First-principles data

trigonal YSc2Se3 (space group P-3m1) was studied in PBEsol, where its atomic volume equals 21 Å^3/atom.

PbDyBi3Si3O13 (space group P63) was studied in r2SCAN, where its atomic volume equals 14 Å^3/atom.

tetragonal MoO2F (space group P4/mmm) was studied in r2SCAN, where its atomic volume equals 14 Å^3/atom.

Within r²SCANh, monoclinic AcSbSe3 (space group P21/c) is found to have an atomic volume of 30 Å^3/atom.

orthorhombic WSi2 (space group C222) was studied in PBEsol, where its atomic volume equals 13 Å^3/atom. Experimentally, WSi2 (I4/mmm) has a volume of 13.48 Å³/atom (diffraction).

Within r²SCAN+rVV10, orthorhombic CsDySb2Te5 (space group Pnma) is found to have an atomic volume of 37 Å^3/atom.

hexagonal LiRu7Rh4 (space group P-6m2) was studied in r2SCAN, where its atomic volume equals 14 Å^3/atom.

Within r²SCAN+rVV10, monoclinic KSbO2 (space group C2/c) is found to have an atomic volume of 18 Å^3/atom.

Within r2SCAN, tetragonal BaIr4Be4 (space group P42/n) is found to have an atomic volume of 15 Å^3/atom.

Within r2SCAN, tetragonal DySc2Ru2Ir (space group P4/mmm) is found to have an atomic volume of 17 Å^3/atom.

rhombohedral ZnAl5Si (space group R3m) was studied in r2SCAN, where its atomic volume equals 15 Å^3/atom.

Within r2SCAN, monoclinic La2(SO4)(SeO3)2 (space group C2/c) is found to have an atomic volume of 14 Å^3/atom.

Within r2SCAN, tetragonal CuAlO2 (space group I-4m2) is found to have an atomic volume of 12 Å^3/atom. Experiment gives CuAlO2 (R-3m) a volume of 10.04 Å³/atom (diffraction).

orthorhombic YAlS3 (space group Pnma) was studied in r²SCAN+rVV10, where its atomic volume equals 19 Å^3/atom.

Within r²SCAN+rVV10, BiInS2 (space group Cmcm) is found to have an atomic volume of 25 Å^3/atom.

Within r2SCAN, orthorhombic Zn2CoMn9N12 (space group Fmmm) is found to have an atomic volume of 9 Å^3/atom.